{"compound": "Ca2Rh3O7", "space_group": "C2/m", "method": "r²SCAN", "mean atomic volume [Å^3/atom]": 11.0}
{"compound": "cubic Rb3Sb", "space_group": "Fm-3m", "method": "HSEsol", "mean atomic volume [Å^3/atom]": 41.3}
{"compound": "Ta2Ni", "space_group": "P6_222", "expt.": "Ta2Ni (I4/mcm): volume 15.55 Å³/atom (diffraction)", "method": "PBE", "mean atomic volume [Å^3/atom]": 15.8}
{"compound": "CsCuF3", "space_group": "C2/c", "method": "r²SCAN", "mean atomic volume [Å^3/atom]": 18.1}
{"compound": "KCoIO6", "space_group": "C222_1", "method": "r²SCAN+U", "mean atomic volume [Å^3/atom]": 14.4}
{"compound": "AgMnF3", "space_group": "P63/mmc", "method": "r²SCAN+U", "mean atomic volume [Å^3/atom]": 15.3}
{"compound": "PO2Br", "space_group": "Cc", "method": "r²SCAN+rVV10", "mean atomic volume [Å^3/atom]": 20.5}
{"compound": "CuNiF5", "space_group": "C2", "method": "r²SCAN+U", "mean atomic volume [Å^3/atom]": 10.9}
{"compound": "Zr2Co", "space_group": "I4/mcm", "expt.": "volume 18.62 Å³/atom (diffraction)", "method": "r²SCAN", "mean atomic volume [Å^3/atom]": 18.4}
{"compound": "Pt4Se3S", "space_group": "P-42m", "method": "r²SCAN+rVV10", "mean atomic volume [Å^3/atom]": 20.6}
{"compound": "AgBaSF", "space_group": "P4/nmm", "method": "HSE06", "mean atomic volume [Å^3/atom]": 21.2}
{"compound": "BaLu2ZnO5", "space_group": "Pnma", "method": "HSE06", "mean atomic volume [Å^3/atom]": 13.3}
{"compound": "CuAuI4", "space_group": "P4_2/m", "method": "HSE06", "mean atomic volume [Å^3/atom]": 40.4}
{"compound": "ScMnNi4", "space_group": "F-43m", "method": "r²SCAN", "mean atomic volume [Å^3/atom]": 12.7}
{"compound": "Rb3Ca2H7", "space_group": "I4/mmm", "method": "PBE", "mean atomic volume [Å^3/atom]": 20.4}
{"compound": "WP2 (tungsten diphosphide)", "space_group": "Cmc2_1", "expt.": "volume 14.64 Å³/atom (diffraction)", "method": "r²SCAN", "mean atomic volume [Å^3/atom]": 14.8}
{"compound": "TiSI", "space_group": "Pmmn", "method": "r²SCAN+rVV10", "mean atomic volume [Å^3/atom]": 25.3}
{"compound": "Mg4H(BH4)7", "space_group": "Cm", "method": "r²SCAN", "mean atomic volume [Å^3/atom]": 15.0}
{"compound": "Ca3Be3AsP3", "space_group": "P6_3mc", "method": "r²SCAN", "mean atomic volume [Å^3/atom]": 18.4}
{"compound": "CsK4Br5", "space_group": "I4/mmm", "method": "r²SCAN", "mean atomic volume [Å^3/atom]": 39.2}
{"compound": "LaIr3B2", "space_group": "P6/mmm", "expt.": "volume 13.82 Å³/atom (diffraction)", "method": "r²SCAN", "mean atomic volume [Å^3/atom]": 13.9}
{"compound": "LuFe4Al8", "space_group": "I4/mmm", "expt.": "volume 14.77 Å³/atom (diffraction)", "method": "PBE", "mean atomic volume [Å^3/atom]": 14.4}
{"compound": "Li5SiP3", "space_group": "Imm2", "method": "r²SCAN", "mean atomic volume [Å^3/atom]": 15.8}
{"compound": "Li7O2N", "space_group": "P63/mmc", "method": "r²SCAN", "mean atomic volume [Å^3/atom]": 8.2}
{"compound": "NaCu(CN)2", "space_group": "P6_3/mmc", "method": "r²SCAN", "mean atomic volume [Å^3/atom]": 16.4}
{"compound": "RbPbVO4", "space_group": "P-1", "system": "without spin polarization", "method": "r²SCAN", "mean atomic volume [Å^3/atom]": 21.0}
{"compound": "LuMgScSe4", "space_group": "Imma", "method": "r²SCAN", "mean atomic volume [Å^3/atom]": 25.9}
{"compound": "LaPd2In", "space_group": "P6_3/mmc", "expt.": "volume 21.84 Å³/atom (293 K, diffraction)", "method": "PBE", "mean atomic volume [Å^3/atom]": 22.5}
{"compound": "Tl3AsSe3 (thallium arsenic selenide)", "space_group": "R3m", "expt.": "volume 28.50 Å³/atom (diffraction)", "method": "HSEsol", "mean atomic volume [Å^3/atom]": 28.6}
{"compound": "Zr2FeCoSb2", "space_group": "I-42d", "method": "PBE", "mean atomic volume [Å^3/atom]": 19.2}
{"compound": "Rh4IrB4", "space_group": "P6_3/mmc", "method": "r²SCAN", "mean atomic volume [Å^3/atom]": 10.8}
{"compound": "ludlockite PbFe4As10O22", "expt.": "volume 15.02 Å³/atom (diffraction)", "method": "r²SCAN+U+rVV10", "mean atomic volume [Å^3/atom]": 14.7}